PET-OMat-S (machine-learned potential) predicts that MgV2Se4 [#12] has a bulk modulus B0 of 52 GPa.

HISS predicts that NbRh8(100) [#139] (8.1 Å film) has a work function of 4.17 eV.

DFT (LDA) predicts that a neutral Ca vacancy in Ra2CaPtO6 [#225] (40-atom cell) has a D(E) averaged from about 0.4 eV below to about 0.4 eV above EF of 0.682 states/eV per atom.

DFT (r2SCAN) predicts that LaCoSb2(100) [#129] (4.3 Å film) has an average distance from each atom to its closest neighbor of 2.612 Å, a slab thickness between the outermost nuclei of 3.394 Å and a minimum nearest-neighbour distance of 2.484 Å.

Measurements on FePt3 (Pm-3m) find an ordered moment of 3.3 μB (for Fe, neutron diffraction). TM predicts that L12 FePt3 (remark: not the ground state) has a D(E) averaged from about 0.4 eV below to about 0.4 eV above EF of 1.004 states/eV per atom, an electron spin polarization in an energy window around EF of -36.22 % and a largest single-site spin moment (m_max) of 3.300 μB.

HSE03 predicts that Ir7Rh3(010) [#12] (3.8 Å film) has a work function of 5.65 eV.

hybrid DFT (HSE06) gives VCo2NiSi5(11-20) [#156] (5.6 Å film) (remark: doubtful: the cells may differ in a second way, such as a distortion that only some of them made, so their differences needn't come from the stated change) a D(E) averaged from about 0.2 eV below to about 0.2 eV above EF of 0.378 states/eV per atom.

DFT (PBEsol) gives the (110) surface of Sc5ZrIn4 [P4/mmm] (4.6 Å film) a D(E) averaged from about 0.2 eV below to about 0.2 eV above EF of 1.221 states/eV per atom.

DFT (LDA) gives a substitutional Pt impurity at the Ag site in Ba4Ag2Ga [#166] (1 in 8) a D(E) averaged from about 0.4 eV below to about 0.4 eV above EF of 0.776 states/eV per atom.

SCAN+rVV10 predicts that a substitutional Rb impurity at the K site in KNaHgTe2 [#119] (1 in 9) has a calculated max. energy gap near EF of 0.369 eV and a calculated HOMO-LUMO gap of 0.369 eV.

hybrid DFT (HSE06) gives CsPbBiCl6(11-20) [#149] (7.3 Å film) a calculated E_gap of 4.68 eV.

EV93 gives BaMn3As3 [P63/m] a net magnetic moment μ of 0.20 μB/atom.

In the lab, ScB2 (P6/mmm) shows a formation enthalpy of -307 kJ/mol (298 K, solute-solvent drop calorimetry). hybrid DFT (HSE06) predicts that AlB2-type ScB2 (remark: doubtful: it includes the strain energy of another functional's geometry) has a formation energy per atom of -0.91 eV/atom.

DFT (PBEsol) gives ordered LiBr0.5I0.5 [#122] a static relative permittivity of 5.0.

hybrid DFT (HSE06) gives BaIrRhP2(100) [#119] (5.9 Å film) a calculated E_gap of 0.00 eV.

DFT (r2SCAN) gives a neutral Rb vacancy in RbMg4Bi3 [#123] (32-atom cell) a mean radial displacement of the defect's first coordination shell (positive outward) of -0.006 Å and a maximum change in position of a host atom of 0.079 Å.

DFT (PBEsol) gives TaSn(001) [#198] (10.8 Å film) a D(E) averaged from about 0.2 eV below to about 0.2 eV above EF of 0.483 states/eV per atom.

HISS+SOC predicts that CsRbAg6Te2S2 [#8] has a hole conductivity effective mass (directional harmonic mean) of 0.657 m_e and a mixing enthalpy with respect to C2/m CsRbAg6Te4 and C2/m CsRbAg6S4 of 7.987 meV atom⁻¹.

DFT (LDA) predicts that a neutral Co vacancy in Ru2CoNiAl4 [#123] (32-atom cell, from the pure elements) (remark: doubtful: it includes the strain energy of another functional's geometry) has a formation energy of 2.16 eV.

DFT (PBEsol) gives MnCoAlB2(010) [#38] (5.8 Å film) an average distance from each atom to its closest neighbor of 1.966 Å, a slab thickness between the outermost nuclei of 4.357 Å and a minimum nearest-neighbour distance of 1.741 Å.

hybrid DFT (HSE06) gives neutral In on the Ir site in IrInO4 [#13] (24-atom cell) (remark: doubtful: a missing or small moment may come from starting with too little spin, or none) a D(E) averaged from about 0.4 eV below to about 0.4 eV above EF of 0.233 states/eV per atom.

DFT (r2SCAN) gives AgCuNiSn(010) [#40] (8.9 Å film) a γ_surf of 0.85 J/m².

hybrid DFT (HSE06) gives a substitutional Cd impurity at the Ag site in Sr5PtAg2 [#15] (12.5% Cd) a D(E) averaged from about 0.4 eV below to about 0.4 eV above EF of 0.527 states/eV per atom.

DFT (r2SCAN) predicts that Mo2CoNiGe2 [#26] has an average bond length from Ni to its 4 closest atoms of 2.320 Å.

hybrid DFT (HSE06) gives Te substituting for Se (site 2 of 2) in Cd3SSe2 [P31m] (1 in 12) a calculated max. energy gap near EF of 1.696 eV and a calculated HOMO-LUMO gap of 1.696 eV.

MACE-MPA-0 (machine-learned potential) predicts that a substitutional Ca impurity at the Yb site (site 1 of 3) in Yb7Au3 [#186] (1 in 28) has a substitution energy of 0.07 eV.

DFT (PBEsol) predicts that Ca3InGa [#63] (remark: without LO-TO splitting) has a top zone-centre optical mode of 196 1/cm.

DFT (r2SCAN) gives a neutral Au vacancy in Pd9Ni2Au [#123] (48-atom cell) a D(E) averaged from about 0.4 eV below to about 0.4 eV above EF of 1.163 states/eV per atom, an electron spin polarization in an energy window around EF of -49.96 %, a M_tot per cell of 20.39 μB and a largest single-site spin moment (m_max) of 1.117 μB.

DFT (r2SCAN) gives a neutral Cd-on-Cu antisite (site 1 of 2) in Cu2CdIn2Se5 [P1] (30-atom cell) a mean radial displacement of the defect's first coordination shell (positive outward) of 0.206 Å and a maximum change in position of a host atom of 0.218 Å.

DFT (r2SCAN) predicts that a substitutional Sb impurity at the Si site in Hf3Si2 [#127] (1 in 12) has a D(E) averaged from about 0.4 eV below to about 0.4 eV above EF of 0.595 states/eV per atom.

hybrid DFT (HSE06) gives CsSnSbBr6(11-20) [#149] (11.2 Å film) a conduction band minimum below the vacuum level of 3.77 eV.

HISS gives Heusler YAg2In(110) (4.9 Å film) (remark: doubtful: it includes the strain energy of another functional's geometry) a γ_surf of 1.02 J/m².